formula & space group & system & functional & remark & result & experiment \\
\hline
VMnN & I41md & uniaxial strain ε = +1.5% along [100] & DFT (PBE) & doubtful & net spin moment 0.3 Bohr magnetons per atom & - \\
ordered Ga0.2Sc0.8N & I4/m & - & r2SCAN meta-GGA & - & average volume per atom 11 Å³/atom & - \\
PtCuGa2 & P4/mmm & - & PET-OMat-S (machine-learned potential) & - & B0 122 GPa & - \\
ordered Zr0.5Ti0.5O2 & I-4m2 & biaxial ε∥ = +3%, (001) plane & HSE06 hybrid DFT & - & calculated electronic band gap 3.4 eV & unstrained Zr0.5Ti0.5O2 (alloy, Pbcn): band gap 3.65 eV (diffuse reflectance at room temperature) \\